Computed values

crystal & space group & case & expt. & theory & remark & result \\
\hline
LaTiSi$_{2}$ & Pmn2$_{1}$, No. 31 & (001) plane strained biaxially by +1%, remaining dimensions unchanged & - & DFT-PBE & - & density of states within about 0.2 eV of the Fermi energy 0.711 states/eV per atom; strain energy E$_{s}$ 2.701 meV per atom; mean biaxial stress (tension positive) 2.271 GPa \\
Hf$_{2}$S$_{3}$O & P2$_{1}$, No. 4 & (001) plane strained biaxially by +1.2% & - & PET-MAD-S 1.6 (machine-learned potential) & - & strain energy E$_{s}$ 3.054 meV per atom; mean biaxial stress (tension positive) 2.130 GPa \\
arsenic telluride & C2/m, No. 12 & +1.6% uniaxial strain parallel to [100] & - & PET-OMat-S+D3(BJ) (machine-learned potential) & - & strain energy E$_{s}$ 0.931 meV per atom; uniaxial normal stress (compression negative) 0.660 GPa \\
ZrSiC2 & R3m & - & - & PET-MAD-S 1.6+D3(BJ) (machine-learned potential) & - & lowest Γ-point phonon frequency excluding acoustic modes (imaginary reported as negative) 153.2 cm^-1 \\
LaLuAl2O6 & P4/mmm & at 7.5 GPa & - & DFT-r2SCAN & - & electron effective mass 0.50 m0 \\
Cd$_{2}$HgF$_{6}$ & Immm, No. 71 & - & - & DFT (LDA) & without LO-TO splitting & ω$_{max}$(Γ) 391 cm^-1 \\
Ta2O5 & Pmm2 & -1.5% uniaxial strain along [100], other dimensions held & - & DFT-PBE & - & orientationally averaged effective hole mass (harmonic average) 1.926 m0; strain energy E$_{s}$ 5.268 meV per atom; uniaxial normal stress (compression negative) -8.313 GPa \\
MgCrPBr & Pmm2, No. 25 & shear strain of +1.5% between the [010] and [001] directions & - & DFT (LDA) & - & total magnetic moment per atom 1.00 μ_B/atom \\
Pb2ZrNbO6 & P4/mmm & - & - & SevenNet-0 (machine-learned potential) & - & formation energy from the elements -2.18 eV atom⁻¹ \\
InAlNSb & P3m1, No. 156 & +2% uniaxial strain parallel to [0001] & - & DFT (LDA) & without LO-TO splitting & ω$_{max}$(Γ) 651 cm^-1 \\
VPF & Cmmm, No. 65 & - & - & DFT-PBE & not the ground state; doubtful: it includes the strain energy of another functional's geometry & formation energy from the elements -1.17 eV atom⁻¹ \\
ZnCdSe$_{2}$ & P3m1, No. 156 & - & - & DFT (LDA) & - & orientationally averaged effective hole mass (harmonic average) 0.156 m0 \\
Fe3AlSi & Pm-3m & - & - & DFT-PBE & - & highest spin moment of any atom 2.053 Bohr magnetons \\
In$_{2}$Al$_{3}$P$_{4}$As & R3m, No. 160 & - & - & DFT (LDA) & - & orientationally averaged effective hole mass (harmonic average) 0.254 m0 \\
dolomite-type MgCdC2O6 & R-3 & - & - & DFT-HSE06 & - & calculated VBM–CBM gap 5.80 eV \\
TlGaSeTe & Fmmm, No. 69 & - & - & DFT-PBE & - & calculated lowest direct band-gap energy E$_{dir}$ 0.439 eV \\
HgS & P3221 & - & - & PET-OMAD-S (machine-learned potential) & - & lowest Γ-point phonon frequency excluding acoustic modes (imaginary reported as negative) 32.61 cm^-1 \\
1T-hafnium disulfide & - & +1% uniaxial strain parallel to [11-20] & - & PET-OMat-S+D3(BJ) (machine-learned potential) & - & strain energy E$_{s}$ 0.881 meV per atom; uniaxial normal stress (compression negative) 1.289 GPa \\
aluminum arsenide & - & (001) plane strained biaxially by -3% & - & DFT-PBE & - & strain energy E$_{s}$ 15.15 meV per atom; mean biaxial stress (tension positive) -3.527 GPa \\
CuCr$_{2}$S$_{2}$Te$_{2}$ & Cm, No. 8 & (100) plane strained biaxially by -1.5% & - & DFT-PBEsol & - & mean atomic volume 19.4 A^3/atom \\
TiSnS$_{2}$Se$_{2}$ & - & two-dimensional structure & - & DFT-PBEsol & - & density of states within about 0.2 eV of the Fermi energy 0.201 states/eV per atom \\
Li$_{2}$NaAs & Fm-3m, No. 225 & - & - & PET-OMAD-S+D3(BJ) (machine-learned potential) & - & formation energy from the elements -0.68 eV atom⁻¹ \\
In$_{4}$SeS$_{3}$ & P3m1, No. 156 & - & - & PBE+D3(BJ) & - & lowest Γ-point phonon frequency excluding acoustic modes (imaginary reported as negative) 22.22 cm^-1 \\
MoSeS & P-3m1 & -1% uniaxial strain along [11-20] & MoSeS (P3m1): optical gap 1.78 eV (film, 1 layer, 0 K, photoluminescence of the neutral exciton) & rev-vdW-DF2 & - & calculated VBM–CBM gap 0.75 eV \\
Ir2Cu3Al3 & P-6m2 & at 4 GPa & - & DFT-PBE & - & volume strain ε$_{V}$ -2.443 % \\
H$_{12}$CuGeN$_{2}$O$_{6}$ & P-1, No. 2 & - & - & DFT-HSE06 & - & highest spin moment of any atom 0.707 Bohr magnetons \\
K2TaNbO6 & R-3m & - & KTa0.5Nb0.5O3 (alloy): band gap 3.6 eV & DFT-PBE & - & calculated VBM–CBM gap 1.78 eV \\
Ti$_{2}$NbTa$_{2}$C$_{5}$ & R3m, No. 160 & -2.25% uniaxial strain parallel to [0001] & - & DFT-r2SCAN & - & mean atomic volume 10.7 A^3/atom \\
InVN$_{2}$Cl$_{2}$ & Cm, No. 8 & (100) plane strained biaxially by -3%, remaining dimensions unchanged & - & PBE+D3(BJ) & - & strain energy E$_{s}$ 15.46 meV per atom; mean biaxial stress (tension positive) -4.494 GPa \\
antiperovskite MgCNi$_{3}$ & - & - & - & DFT (LDA) & - & mean atomic volume 10.5 A^3/atom \\
Mg2SnGeO6 & R3 & +1% biaxial strain in the (11-20) plane & - & rigid-ion Morse (force field) & - & mean atomic volume 10.5 A^3/atom \\
AgAu$_{2}$N & P4/mmm, No. 123 & (001) plane strained biaxially by +0.5% & - & DFT-PBEsol & - & lowest Γ-point phonon frequency excluding acoustic modes (imaginary reported as negative) -25.62 cm^-1 \\